cubic LaAlO3 (space group Pm-3m), +3% biaxial strain in the (111) plane
functional: HSE06 hybrid DFT
theoretical min. direct gap: 4.739 eV
experimental value: unstrained LaAlO3 (R-3c): band gap 5.6 eV (single crystal, optical measurement)